DFT results

Al$_{7}$N$_{3}$Sb$_{4}$ (No. 146) by PBEsol -> formation energy -0.4 eV/atom
YScZn$_{2}$Ga$_{2}$ (No. 164) by HSE03 -> calculated band gap 0.0 eV
ordered Ca$_{3}$Al$_{0.5}$Ga$_{1.5}$As$_{4}$ (No. 1) by r2SCAN -> density 4.094 g/cm³, mean distance to the nearest neighbour 2.610 Å, lattice constant a 6.634 Å, lattice constant b 8.234 Å, lattice constant c 8.236 Å, mean distance from Al to its 4 nearest neighbours 2.467 Å
rock-salt ZrN (No. 225) by vdW-DF3-opt1 -> density of states within about 0.2 eV of the Fermi level 0.332 states/eV per atom, mean Fermi velocity 10.19 10⁵ m/s
TaW$_{5}$ (No. 65) by HSE06 -> volume 16 Å³/atom
chalcopyrite CuAlSe2 (I-42d) by PBE0 -> calculated band gap 3.0 eV [experiment: band gap 2.7 eV (chalcopyrite, direct)]
Ca2Cu3Si (R-3m) by PET-MAD-S 1.6 (machine-learned potential) -> lowest optical phonon at the zone centre (negative if imaginary) 97.83 cm⁻¹
marcasite FeS$_{2}$, biaxial ε$_{∥}$ = -0.75%, (001) plane by PBEsol -> volume 13 Å³/atom [experiment: unstrained FeS2 (Pnnm): volume 13.61 Å³/atom (diffraction)]
BaLa$_{2}$HfO$_{6}$ (No. 146) by PBEsol -> calculated band gap 3.8 eV
RhSi$_{2}$ (No. 225) by r2SCAN -> density 5.888 g/cm³, mean distance to the nearest neighbour 2.442 Å, lattice constant a 5.641 Å, mean distance from the Si site to its 4 nearest neighbours 2.442 Å
Ta$_{2}$HfAl$_{9}$ (No. 69) by PBEsol -> elastic Debye temperature 507.3 K
NiIn$_{2}$ (No. 123) by r²SCAN+rVV10 -> formation energy -0.1 eV/atom
CuTl$_{3}$Sb$_{2}$Te$_{2}$ (No. 115) by rev-vdW-DF2 -> volume 36 Å³/atom
Ta$_{2}$ZnAl (No. 38), biaxial ε$_{∥}$ = +2%, (001) plane by r²SCAN+SOC -> volume 17 Å³/atom
La$_{2}$S$_{2}$Se (No. 71) by PBEsol -> calculated smallest direct gap 2.126 eV
La$_{2}$LuO$_{3}$ (No. 164) by HSEsol+SOC -> density of states within about 0.2 eV of the Fermi level 0.392 states/eV per atom
NaK$_{3}$TiS$_{4}$ (No. 215) by TASK -> calculated band gap 3.5 eV
HfTi2FeOs2Al6 (Imm2) by vdW-DF-cx (remark: doubtful: it includes the strain energy of another functional's geometry) -> formation energy -0.4 eV/atom
RbPbSbCl6 (P312), at 1 GPa by HSE06 -> calculated smallest direct gap 3.789 eV
Cs$_{2}$SrGe$_{2}$Se$_{2}$S$_{2}$ (No. 12) by PBEsol -> volume 30 Å³/atom
ordered TlOCl$_{0.5}$I$_{0.25}$Br$_{0.25}$ (No. 42) by DD-r²SCANH+SOC -> calculated band gap 1.6 eV
MnOsAl (No. 129) by PET-OMat-S (machine-learned potential) (remark: without LO-TO splitting) -> highest zone-center phonon 362 cm-1
Na2LiAg3C6 (R32), +2.25% uniaxial strain along [11-20], other dimensions held by PBEsol -> static dielectric constant 5
Ti$_{2}$MoRu (No. 123) by RPA@r²SCAN -> formation energy -0.4 eV/atom